Simulation summary

formula; space group; case; method; remark; result; observed
tetragonal Pt₄NiCu₃; #123; -; HSE06 hybrid DFT; -; calculated band gap 0.00 eV; -
tetragonal WGa₈; #139; -; r2SCAN+SOC; -; density of states within about 0.2 eV of the Fermi level 0.449 states/eV per atom; -
Sn2Re2S3Te5; P3m1; -; r2SCAN+rVV10; -; formation energy 0.02 eV per atom; -
tetragonal Bi₂FeAlO₆; #123; -; HSEsol; -; largest spin moment on one atom 4.225 μB; -
monoclinic MnTiVO₄; #8; +1.6% biaxial strain in the (010) plane; DFT (PBEsol); -; "spin polarisation near the Fermi level -57.84 %; largest spin moment on one atom 4.176 μB; energy relative to the unstrained cell 4.814 meV/atom; mean in-plane stress, positive in tension 5.015 GPa"; -
hexagonal IrNi₅; #189; +0.75% biaxial strain in the (0001) plane; DFT (PBEsol); -; calculated band gap 0.00 eV; -
tetragonal Sc₅Zn₄Al; #123; -; HSE12s; -; volume 19.1 Å³ per atom; -
orthorhombic Sc₄Bi₃S; #65; -; SevenNet-l3i5 (machine-learned potential); -; bulk modulus 77 GPa; -
tetragonal Hg₃Ni₄Si; #123; at 9 GPa; r2SCAN meta-GGA; -; density of states within about 0.2 eV of the Fermi level 0.419 states/eV per atom; -
triclinic SbPTe₂S₄; #1; on the lattice of AsPTe2S4; r2SCAN meta-GGA; doubtful; electron effective mass 0.36 electron masses; -
tetragonal zirconium germanate; #88; -0.5% biaxial strain in the (001) plane; DFT (PBEsol); -; volume 10.3 Å³ per atom; unstrained ZrGeO4 (I41/a): volume = 10.41 Å³/atom (diffraction)
BeCu2GeS4; Aem2; -; B3PW91; -; median energy of the optical transitions 7.060 eV; -
monoclinic POF; #4; -; AFQMC; -; cohesive energy 4.363 eV/atom; -
monoclinic In₃GaAl₄SbAs₇; #6; +2.4% biaxial strain in the (100) plane; PET-OMat-S (machine-learned potential); -; "energy relative to the unstrained cell 8.888 meV/atom; mean in-plane stress, positive in tension 2.209 GPa"; -
cubic CsPo; #225; -; r2SCAN+SOC; doubtful: it includes the strain energy of another functional's geometry; formation energy -0.58 eV per atom; -
rhombohedral K₅HF₄; #166; -; DFT (PBEsol); -; electron effective mass 0.54 electron masses; -